orthorhombic MgSiN₂, +1.2% uniaxial strain along [010]
functional: GGA-PBEsol
maximum distance from N to its first-shell neighbors: 1.763 angstrom
⟨ε⊥⟩: -0.413 %

Ga3AlAs4 [I-42m], +1.5% biaxial strain in the (100) plane
functional: GGA-PBEsol
softest optical mode frequency at q = 0 (negative if unstable): 76.04 cm^-1

GaSb [P4/mmm], at 1.5 GPa
functional: GGA-PBEsol
average volume per atom: 22.5 Å³/atom

ThCu2Sn2 [P4/nmm], +2% biaxial strain in the (001) plane, other dimensions held
functional: r²SCAN
remark: doubtful
shortest Th–neighbor distance in the first coordination shell: 3.372 angstrom

Co₃Pt₂Pd [P4/mmm, No. 123]
functional: GGA-PBEsol
total magnetic moment per atom: 1.10 μ_B/atom

SiGeO₄ [Cmmm, No. 65], +1.5% uniaxial strain along [001]
functional: rigid-ion Morse (force field)
average volume per atom: 8.9 Å³/atom

ScGaO₃ [P6₃/mmc, No. 194]
functional: LDA
average volume per atom: 10.7 Å³/atom

NbSeTe [P6₃mc, No. 186]
functional: PBE+D3(BJ)
density of electronic states g(E) within roughly 0.2 eV on either side of the Fermi level: 1.003 states/eV per atom
isotropic shear modulus μ (Hill approximation): 22.84 GPa
E_Hill: 58.71 GPa
single-crystal elastic constant C11: 119.7 GPa
single-crystal elastic constant C12: 39.22 GPa
single-crystal elastic constant C13: 9.35 GPa

Li₂NbVF₆ [R3, No. 146], +2.25% shear strain between [0001] and [11-20]
functional: LDA
remark: doubtful
calculated Eg^dir: 0.489 eV

Hf₃N₄ [I4̄3d, No. 220]
functional: GGA-PBEsol
Poisson's ratio νH in the Hill approximation: 0.416

Hf₃W₃Ti₂C₄ [P3m1, No. 156]
functional: SevenNet-l3i5 (machine-learned potential)
remark: without LO-TO splitting
highest-frequency Γ mode without LO–TO splitting: 590 cm^-1

KAgO [I4/mmm]
functional: SevenNet-0 (machine-learned potential)
average volume per atom: 23.2 Å³/atom
measured: volume = 22.40 Å³/atom (diffraction)